DFT results

At the r2SCAN meta-GGA level, Mg2Cd4S3Se3 (space group P3m1) (ε_biax = +1% in the (0001) plane) (remark: without LO-TO splitting) shows a highest-frequency Γ mode without LO–TO splitting of 362 cm⁻¹.
At the GGA-PBEsol level, Nb3Ru4Cu (space group I4/mmm) shows a lowest ω_opt(Γ) (< 0 if imaginary) of 81.03 cm⁻¹, a phonon-limited basal-plane resistivity at 300 K of 34.89 μΩ·cm, a ρ_c (phonon-limited, 300 K) of 33.25 μΩ·cm, an electron-phonon coupling constant λ of 0.627 and a mean free path of electrons at 300 K of 13.53 nm.
According to N12, CaO (ε_biax = -0.8% in the (111) plane) has a lowest ω_opt(Γ) (< 0 if imaginary) of 274.8 cm⁻¹, a mean electronic dielectric constant ε_∞ of 3.697, a long-wavelength index of refraction (isotropic average) of 1.923 and a birefringence Δn (n_e − n_o) of 0.006. In experiments on unstrained CaO (Fm-3m), the refractive index is 1.837 (at 600 nm). In experiments on unstrained CaO (NaCl type, Fm-3m), the electronic permittivity is 3.28.
According to GAM, Ni2As (space group Fm-3m) has a B_0 of 128 GPa.
According to vdW-DF-cx, NaLiAu2F8 (space group C2/m) (+3.6% biaxial strain in the (001) plane) has a computed lowest direct band-gap energy E_dir of 2.387 eV.
According to SCAN+rVV10, ordered Sn1.25Si0.75C (space group P3m1) has a volume of 17.6 A^3/atom.
According to HSE06+D3(BJ), HfSn2Se6 (space group R-3) (uniaxial strain ε = +2.4% along [11-20]) has a volume of 25.0 A^3/atom.
According to SevenNet-l3i5 (machine-learned potential), LuHfN (space group P-6m2) has a modulus of rigidity (Hill average) of 28.79 GPa, a Hill-averaged Young's modulus of 79.36 GPa, an elastic stiffness constant C11 of 202.6 GPa, an elastic stiffness constant C12 of 117.6 GPa, an elastic stiffness constant C13 of 65.27 GPa and an elastic stiffness constant C33 of 128.4 GPa.